DFT results

Calculations on NaCl-type DySb with r2SCAN+rVV10 (remark: 4f moments left out) yield a magnetic moment per atom of 0.00 μB per atom. Experimentally, DySb (Fm-3m) has a saturation moment per atom of 5 μB (tetragonally distorted rocksalt, field-induced ferromagnetic, single crystal, 1.8 K, magnetisation). Calculations on strontium protactinium nitride (SrPaN2) (P63/mmc) with anisotropic Eliashberg theory in PBEsol yield a T_c (aniso. Eliashberg) of 0.0 K. With r2SCAN+rVV10 with independent particles and r2SCAN+rVV10's gap, where absorption reaches 1 per μm, we obtain for potassium gold mercury hydride (KAuHg2H2) (Immm) (remark: by direct transitions alone, 0.62 eV above the indirect gap) an optical absorption edge taken at α = 1 μm⁻¹ of 1.31 eV. Calculations on the Y-Pd-In compound YPd2In (P63/mmc) with r2SCAN yield a computed E_g of 0.00 eV.